Computed values

compound & symmetry & case & method & remark & result & measured \\
\hline
CoNiSi$_{4}$ & P4/mmm, tetragonal & - & DFT-LDA & - & density of states within about 0.2 eV of the Fermi level 0.207 states/eV per atom & - \\
3R-MoS$_{2}$ & R3m, rhombohedral & atomically thin sheet, 4-layer-thick film & PBE+D3(BJ) & doubtful & ionization energy 5.06 eV & MoS2 (2H monolayer, P63/mmc): ionisation energy 6.02 eV (monolayer, UPS) \\
Zn$_{2}$SSe & Cm, monoclinic & - & DFT (PBEsol) & - & volume 20.7 Å³ per atom & - \\
NaAgBi$_{2}$Cl$_{8}$ & - & atomically thin sheet & CHGNet 0.3.0+D3(BJ) (machine-learned potential) & - & energy of mixing from AgBiCl4 and NaBiCl4 as such sheets -0.323 meV/atom & - \\